Calculated properties

Crystal & Symmetry & Case & Functional & Remark & Maximum zone-center phonon frequency (no LO-TO splitting) [cm-1] & experiment \\
\hline
rhombohedral ZrSc2BaO6 & No. 155 & - & MACE-MPA-0 (machine-learned potential) & without LO-TO splitting & 704 & - \\
MgCdTe2 & P-4m2 & -1.6% uniaxial strain along [001] & GGA-PBEsol & doubtful: the differences between the cells may be largely numerical noise or rounding; without LO-TO splitting & 266 & - \\
hexagonal BaSb2 & No. 191 & - & TPSS & without LO-TO splitting & 98 & - \\
monoclinic ordered SnS1.5Se0.5 & No. 8 & - & PBE+D3(BJ) & without LO-TO splitting & 319 & - \\
rhombohedral MoTaCSi & No. 160 & - & PET-MAD-S 1.6 (machine-learned potential) & without LO-TO splitting & 645 & - \\
orthorhombic NbWTa & No. 38 & - & MACE-MPA-0 (machine-learned potential) & without LO-TO splitting & 221 & - \\
tetragonal GaSb2P3 & No. 119 & - & GGA-PBEsol & without LO-TO splitting & 342 & - \\
cubic KBr & No. 221 & - & GGA-PBEsol & without LO-TO splitting & 90 & KBr (Fm-3m): highest zone-centre phonon 115 cm⁻¹ (film, far-infrared transmission) \\
monoclinic AlInO3 & No. 8 & - & SevenNet-l3i5 (machine-learned potential) & without LO-TO splitting & 755 & - \\
cubic BiLa & No. 225 & - & revPBE & without LO-TO splitting & 101 & - \\
hexagonal SnAg & No. 187 & - & MACE-MPA-0 (machine-learned potential) & without LO-TO splitting & 117 & - \\
rock-salt InN & Fm-3m & - & LAK & without LO-TO splitting & 254 & InN (F-43m): highest zone-centre phonon 457 cm⁻¹ (film, Raman scattering) \\
cubic SnBaO3 & - & +2.4% biaxial strain parallel to (110) & GGA-PBE & without LO-TO splitting & 548 & SnBaO3 (cubic perovskite, Pm-3m): highest zone-centre phonon 723 cm⁻¹ (single crystal, LO3 mode, flux-grown, far-IR spectroscopy) \\
rhombohedral TaCo3Li2O8 & No. 166 & - & GGA-PBE & without LO-TO splitting & 690 & - \\
ordered W0.5Mo0.5Se2 & - & nanosheet, in-plane uniaxial ε = +0.75%, ⊥ shortest lattice translation & GFN1-xTB (tight binding) & without LO-TO splitting & 307 & - \\
antiperovskite Sc3AlC & Pm-3m & - & GGA-PBEsol & without LO-TO splitting & 461 & - \\
KLaGeO4 & P4/nmm & - & MACE-MPA-0 (machine-learned potential) & without LO-TO splitting & 743 & - \\
Rh3Cu3Al2 & R-3m & - & MACE-MPA-0 (machine-learned potential) & without LO-TO splitting & 266 & - \\
Mg2Zn2S3Se & P3m1 & -0.8% biaxial strain in the (0001) plane & GGA-PBEsol & without LO-TO splitting & 381 & - \\
rhombohedral SbAlP2 & No. 160 & - & GGA-PBEsol & without LO-TO splitting & 479 & - \\
monoclinic ordered In0.5Sc0.25Al0.25N & No. 6 & - & PET-OMat-S (machine-learned potential) & without LO-TO splitting & 653 & - \\
tetragonal ordered TlBr0.5I0.5 & No. 123 & - & BLYP & without LO-TO splitting & 53 & - \\
cubic TiHfLaLiO6 & No. 216 & - & GGA-PBEsol & without LO-TO splitting & 897 & - \\
HfZrO4 & Cmmm & - & GGA-PBE & without LO-TO splitting & 763 & - \\
cubic FeMgCaH6 & No. 216 & +0.75% biaxial strain parallel to (110) & SevenNet-0 (machine-learned potential) & without LO-TO splitting & 2008 & - \\
cubic CoVSi & No. 216 & - & GGA-PBE & without LO-TO splitting & 360 & - \\
trigonal InAuO2 & No. 156 & - & MACE-MPA-0 (machine-learned potential) & without LO-TO splitting & 344 & - \\
monoclinic ordered Zr0.25Hf0.75O2 & No. 8 & - & SevenNet-l3i5 (machine-learned potential) & without LO-TO splitting & 821 & - \\
zinc blende GaN & - & - & GGA-PBE & without LO-TO splitting & 518 & highest zone-centre phonon 552 cm⁻¹ \\
monoclinic Bi3AsSeTe5 & No. 8 & - & GFN1-xTB (tight binding) & without LO-TO splitting & 199 & - \\
rhombohedral BiLiO3 & No. 161 & - & GGA-PBEsol & without LO-TO splitting & 613 & - \\
tetragonal Nb2Al2Pb3BaO12 & No. 107 & - & GGA-PBEsol & without LO-TO splitting & 886 & - \\